Calculated properties

Crystal & Space group & System & Theory & Remark & Result & measured \\
\hline
calcium dicarbide (CaC$_2$) & P$\bar{1}$, no. 2 & - & r²SCAN & - & r2SCAN electronic dielectric constant 7.01 & - \\
Au$_2$MoO$_6$ & P4$_2$/mnm, no. 136 & - & HSE06 & - & computed lowest direct bandgap 1.57 eV & - \\
Ag3BiFe4O12 & Im-3 & - & r²SCAN & - & maximum atomic magnetic moment μ$_{max}$ 3.77 μ_B; μ$_{0M}$ 0.00 T; ferromagnetic stabilization energy relative to the lowest competing magnetic order -68 meV per magnetic atom & - \\
Bi$_3$O$_2$SeSCl & P4/nmm, no. 129 & - & r2SCAN+rVV10 & - & calculated density 7.89 g/cm^3; signed distance to the hull of all other phases (positive above) 17 meV/atom; E$_{coh}$ per atom 3.59 eV per atom & - \\
VPd$_2$Cu & I4/mmm, no. 139 & - & r²SCAN & - & volume per atom 13.8 A^3/atom & - \\
Cs$_5$Ca$_{10}$Br$_2$Cl$_2$F$_{21}$ & Cmcm, no. 63 & - & TASK & - & computed band gap 6.61 eV & - \\
BiRu$_2$O$_6$ & P$\bar{3}$1m, no. 162 & - & r²SCAN & - & volume per atom 12.8 A^3/atom & - \\
Cd$_6$TeSe$_5$ & Pmm2, no. 25 & - & HSE06 & - & computed band gap 1.22 eV & - \\
Ca$_8$La$_{12}$Fe$_8$AgC$_{12}$Sb$_7$ & Fm$\bar{3}$m, no. 225 & - & r²SCAN & - & modulus of elasticity in shear 41 GPa; Young's modulus 101 GPa & - \\
B6As & Cmce & - & diffusion Monte Carlo on cohesion (with LDA's fixed nodes) & - & atomisation energy per atom calculated with diffusion QMC 5.80 eV per atom & - \\
Sr2Al2SiO7 & P21 & (100) surface & r²SCAN & - & specific surface energy 1.23 J/m2 & - \\
CuAu$_5$Se$_3$ & P4/nmm, no. 129 & - & r2SCAN+rVV10 & - & net spin moment 0.00 Bohr magnetons per atom & - \\
LaSmSiO$_5$ & C2/c, no. 15 & - & r²SCAN & - & calculated density 5.90 g/cm^3; signed distance to the hull of all other phases (positive above) 16 meV/atom & LaSmSiO5 (P21/c): density = 6.1 g/cm³ (solid solution) \\
BaNi$_2$HfO$_6$ & Cm, no. 8 & - & r2SCAN+U & the magnetic order is undecided & net spin moment 0.05 Bohr magnetons per atom & - \\
BeNiHfS4 & Pnma & no spin & r2SCAN+rVV10 & - & E$_f$ -1.09 eV per atom & - \\
LaSc3Si3 & Cc & - & r²SCAN & the magnetic order is undecided & maximum atomic magnetic moment μ$_{max}$ 0.11 μ_B; absolute value of the spin polarization at E$_F$ 12 %; ferromagnetic stabilization energy relative to the lowest competing magnetic order 2 meV per magnetic atom & - \\
Zr6Ta2NbC2N7 & P63mc & (0001) surface & r²SCAN & - & specific surface energy 2.83 J/m2 & - \\
GaTcO$_4$ & I4$_1$md, no. 109 & (100) surface & r²SCAN & - & WF 5.74 eV & - \\
SrCu$_3$ & Cmcm, no. 63 & - & r²SCAN & - & net spin moment 0.00 Bohr magnetons per atom & - \\
Ti$_2$TcO$_6$ & C2/m, no. 12 & - & r²SCAN & - & volume per atom 11.7 A^3/atom & - \\
1T-Li$_2$NiO$_2$ & - & (0001) surface & r2SCAN+U & - & IP 3.29 eV & - \\
LiCoO2 (LCO) & #33 & - & r2SCAN+U & - & volume per atom 10.8 A^3/atom & LiCoO2 (R-3m): volume = 8.06 Å³/atom (diffraction) \\
NbNiP$_2$ & P$\bar{3}$m1, no. 164 & - & r2SCAN+rVV10 & - & calculated density 6.35 g/cm^3; E$_{coh}$ per atom 5.52 eV per atom; D(E$_F$) 0.472 per eV per atom & NbNiP2 (orthorhombic, Pnma): density = 6.25 g/cm³ (directly measured density) \\
LiCdBi & Pnma, no. 62 & (210) surface & r2SCAN+D4 & - & specific surface energy 0.40 J/m2 & - \\
Ca$_2$Co$_{12}$P$_7$ & P$\bar{6}$, no. 174 & - & r²SCAN & - & maximum atomic magnetic moment μ$_{max}$ 1.36 μ_B; μ$_{0M}$ 0.35 T; absolute value of the spin polarization at E$_F$ 45 %; ferromagnetic stabilization energy relative to the lowest competing magnetic order 22 meV per magnetic atom & - \\
rhombohedral Bi2Te3 & R-3m & - & the RPA on formation and cohesion (on r2SCAN's orbitals) & - & RPA cohesive energy 2.59 eV per atom; formation energy in the random phase approximation -0.25 eV per atom & cohesive energy = 2.34 eV per atom (heats of formation), formation enthalpy = -77.4 kJ/mol (298 K) \\
CrNiSi2 & P4/mmm & - & r²SCAN & - & calculated density 6.06 g/cm^3; signed distance to the hull of all other phases (positive above) 168 meV/atom; E$_{coh}$ per atom 4.58 eV per atom; D(E$_F$) 0.32 per eV per atom & - \\
In$_2$NbO$_3$ & P6/mmm, no. 191 & - & r²SCAN & - & computed band gap 0.00 eV & - \\
ferric fluoride (FeF$_3$) & Cmcm, no. 63 & - & r2SCAN+U & - & volume per atom 13.3 A^3/atom & FeF3 (R-3c): volume = 12.98 Å³/atom (diffraction) \\
Nb$_3$Mn$_3$ZnSi$_2$ & P$\bar{6}$, no. 174 & (11$\bar{2}$0) surface & r²SCAN & - & specific surface energy 2.35 J/m2 & - \\
KBiTiReO$_6$ & R3m, no. 160 & - & HSE06 & - & computed band gap 1.59 eV & - \\
YPt$_5$Al$_2$ & I4/mmm, no. 139 & - & r²SCAN & - & net spin moment 0.00 Bohr magnetons per atom & - \\